NbSSe [P3m1], sheet, 4 layers
functional: PBE+D3(BJ)
cleaving energy: 0.7 J/m^2

rhombohedral GaScY2N4 [R3m], Sn_Ga center, 1-in-4 replacement
functional: GGA-PBEsol
a-axis lattice constant: 3.285 Å
c lattice constant: 31.84 Å
mean dopant-site bond length (CN = 6): 2.246 Å
lattice volume change on a per-atom basis: 1.113 %

tetragonal SnSi5Ge6 [P-4m2]
functional: GGA-PBE
Hill-averaged shear modulus G_H: 49.90 GPa
Young's modulus (Voigt–Reuss–Hill average): 120.3 GPa
elastic constant C11: 142.1 GPa
elastic constant C12: 18.66 GPa

tetragonal Ga2Li2SiGe [P-4m2]
functional: GGA-PBEsol
Debye temperature from elastic constants: 408.5 K

monoclinic ordered SnS1.5Se0.5 [Cm], 2D form, 2L
functional: MS2
remark: doubtful
electron affinity: 5.0 eV

trigonal Ge5Si7 [P3m1], P_Si center (site 6 of 7), 1-in-21 replacement
functional: revPBE
calculated width of the largest electronic gap close to E_F: 0.427 eV
calculated E_LUMO − E_HOMO: 0.000 eV

B4 ZnO
functional: r²SCAN
volume per atom: 12 Å3/atom
experimental value: volume = 11.90 Å³/atom (293 K, diffraction)

monoclinic ordered WS0.25Se1.75 [Cm]
functional: rev-vdW-DF2
volume per atom: 20 Å3/atom

B2 AlRu [Pm-3m], neutral Va_Al center, Ru-rich case, periodic cell with 32 atoms
functional: r²SCAN
ΔE_f: 3.2 eV

orthorhombic ZnCu2 [Cmcm], (001) facet, film thickness 5.5 Å
functional: revPBE+D3(BJ)
remark: doubtful: it includes the strain energy of another functional's geometry
surface energy per unit area: 2.6 J/m^2

trigonal BiLaS3 [P3m1]
functional: HSE06@PBE
calculated band-gap energy: 2.3 eV

high-temperature clinoenstatite (MgSiO3), (001) facet, film thickness 5.0 Å
functional: GGA-PBE
surface energy per unit area: 1.0 J/m^2

tetragonal CuO [P42/mmc]
functional: GGA-PBEsol
density of states N(E) averaged over approximately E_F ± 0.2 eV: 0.559 states/eV per atom
mean carrier speed at the Fermi energy: 2.971 10⁵ m/s

rhombohedral ZrCaNP [R3m], (11-20) facet, film thickness 5.3 Å
functional: BLYP
electron affinity: 2.2 eV

trigonal MnCdTe2 [P3m1]
functional: HSE06
remark: not the ground state
largest atomic spin magnetic moment: 4.489 Bohr magnetons

trigonal In6PAs5 [P3m1], Ga_In center (site 2 of 6), 1-in-24 replacement
functional: PBE0
calculated width of the largest electronic gap close to E_F: 1.123 eV
calculated E_LUMO − E_HOMO: 1.123 eV

Sn2Hf2TeS3Se4, 2D form
functional: HSE06
calculated band-gap energy: 0.6 eV

orthorhombic ZnAgPt2 [Pmmm], neutral Pt_Zn center, +1% biaxial strain in the (100) plane ({100} in the parent tetragonal cell), 32-atom supercell, referenced to the pure elements
functional: GGA-PBEsol
ΔE_f: 1.1 eV

lonsdaleite Ge, (11-20) facet, 12.0 Å slab, dangling bonds saturated with H
functional: GGA-PBEsol
electron affinity: 3.5 eV

VNb, slab cut parallel to the (100) plane, approximately 8 Å thick
functional: GGA-PBE
remark: doubtful
E_vac − E_F: 3.6 eV

15R-ZnS, (11-20) facet, film thickness 3.8 Å
functional: GGA-PBEsol
ionization potential (IP): 6.1 eV
experimental value: ZnS (phase not stated): ionisation energy = 7.5 eV

hexagonal ordered Hf0.5Ti0.5N [P-6m2], W_Ti center, 1-in-9 replacement
functional: GGA-PBEsol
energy of substitution: 2.9 eV

trigonal PbSnGe2 [P3m1], (11-20) facet, film thickness 4.5 Å
functional: PBE+D3
ionization potential (IP): 4.8 eV

rhombohedral ordered Ga0.5Al0.5Sb [R3m], (11-20) facet, film thickness 4.4 Å
functional: LDA
ionization potential (IP): 5.1 eV